Computed values

According to PBEsol, Zr$_2$NO [R$\bar{3}$m] has an atomic volume of 11.8 Å³ per atom.

At the SevenNet-0 (machine-learned potential) level, Sn2GeSiO8 [Cmm2] (-3.6% biaxial strain in the (010) plane) shows an atomic volume of 10.0 Å³ per atom.

According to MACE-MPA-0 (machine-learned potential), half-Heusler SnPtMn [F$\bar{4}$3m] (at 6 GPa) has an atomic volume of 19.4 Å³ per atom. As measured, SnPtMn (F-43m) at ambient pressure has a volume of 20.47 Å³/atom (diffraction).

At the PBE level, 15R-zinc(II) sulfide (started as R3m (form 2)) shows an atomic volume of 20.2 Å³ per atom. Measurements on it find a volume of 19.85 Å³/atom (15-layer polytype, diffraction).

At the PET-OMat-S (machine-learned potential) level, TiNb2N3 [C2/m] (-3.6% biaxial strain in the (001) plane) shows an atomic volume of 10.3 Å³ per atom.

At the PBE level, strontium zirconium oxide [Pm$\bar{3}$m] (at 12 GPa) shows an atomic volume of 13.6 Å³ per atom. As measured, SrZrO3 (Pnma) at ambient pressure has a volume of 13.79 Å³/atom (diffraction).

According to PET-OMat-S (machine-learned potential), MnVB$_8$ [P2/m] has an atomic volume of 7.5 Å³ per atom.

According to PET-OMat-S (machine-learned potential), AlInO$_3$ [P6$_3$/mmc] (at 4.5 GPa) has an atomic volume of 11.0 Å³ per atom.

According to PBEsol, In$_2$NAs [R3m] (-1% uniaxial strain along [0001]) has an atomic volume of 21.2 Å³ per atom.

According to PBE, SiGe5N8 [Pm] (+0.8% biaxial strain in the (001) plane) has an atomic volume of 12.6 Å³ per atom.

According to GFN1-xTB (tight binding), Ga$_5$InP$_3$As$_3$ [P3m1] (at 4.5 GPa) has an atomic volume of 22.1 Å³ per atom.

According to r2SCAN, VTaC [P3m1] has an atomic volume of 12.4 Å³ per atom.

At the PBEsol level, Ga$_2$In$_4$AsSb$_5$ [P3m1] shows an atomic volume of 31.5 Å³ per atom.

At the LDA level, SnCuAg$_2$ [Pmm2] (+2% biaxial strain in the (001) plane) shows an atomic volume of 16.5 Å³ per atom.

At the r2SCAN level, CdKI$_3$ [Pm$\bar{3}$m] (at 6 GPa) shows an atomic volume of 35.2 Å³ per atom.

According to MACE-MPA-0 (machine-learned potential), Ga$_2$InAlO$_6$ [P$\bar{3}$m1] has an atomic volume of 11.0 Å³ per atom.